| Compound | Space group | Case | Functional | Calculated band gap [eV] | lab value |
|---|---|---|---|---|---|
| AgNO3 | R-3c | - | DFT-r2SCAN | 2.1 | - |
| InAl$_2$N$_3$ | P3m1 | -1% strain applied along the [0001] axis | WC | 1.2 | - |
| CuAsTe | Pmn2$_1$ | - | DFT (LDA) | 0.0 | - |
| CaFe2Al3 | P4/mmm | - | DFT-HSE06 | 0.0 | - |
| KLuTe$_2$ | R-3m | cell parameters taken from KSmTe$_2$ | BEEF-vdW | 1.7 | - |
| Cs4H4TeS3 | Cm | - | DFT (LDA) | 1.2 | - |
| chalcopyrite CuInSe2 | I-42d | - | DFT-HSE06 | 0.8 | band gap 1.05 eV (optical absorption) |
| CdZnTe$_2$ | Pmn2$_1$ | - | DFT-HSE06 | 1.8 | - |
| Pb2Zn2Se3Te | Cm | - | DFT-HSE06 | 1.4 | - |
| Y$_6$In$_3$PN$_2$ | C2/m | - | DFT-HSE06 | 0.0 | - |
| MoCo2 | Immm | +1% biaxial strain in the (001) plane | BLYP | 0.0 | - |
| Ni2SiO4 | Fd-3m | - | DD-r2SCANH | 4.9 | - |
| Ra$_2$Zn$_4$AsP$_3$ | Amm2 | - | HISS | 0.8 | - |
| LiBrF$_4$ | I-4 | - | DFT-HSE06 | 5.2 | - |
| half-Heusler lithium zinc arsenide | F-43m | +1% strain applied along the [110] axis | SCAN+rVV10 | 1.1 | unstrained LiZnAs (F-43m): band gap 1.51 eV (300 K, optical absorption edge) |
| K2PdSe2 | Cmc21 | - | DFT-HSE06 | 2.0 | - |
| Cs2Ga2BrCl5 | P1 | - | DFT-HSE06 | 4.8 | - |
| LaGa$_2$AlSb$_4$ | C2/m | cell parameters taken from InGa$_2$AlSb$_4$ | vdW-DF-C09 | 0.0 | - |
| In$_7$P$_2$As$_2$Sb$_3$ | I-4m2 | - | DFT-HSE06 | 0.3 | - |
| GaAl3N4 | R-3m | -3% biaxial strain in the (0001) plane, other dimensions held | optB86b-vdW | 3.4 | Al0.75Ga0.25N (alloy, wurtzite, P63mc): band gap 5.25 eV (film, 300 K, deep-UV photoluminescence) |
| Li$_2$H$_4$O$_2$BrI | Pmm2 | - | rMGGAC | 5.1 | - |
| LaCN$_2$Br | P2$_1$/m | - | DFT (LDA) | 3.4 | - |
| TiRu$_3$B | Pm-3m | - | DFT-HSE06 | 0.0 | - |
| MnPtF$_6$ | R-3 | +1% strain applied along the [11-20] axis | HISS | 5.0 | - |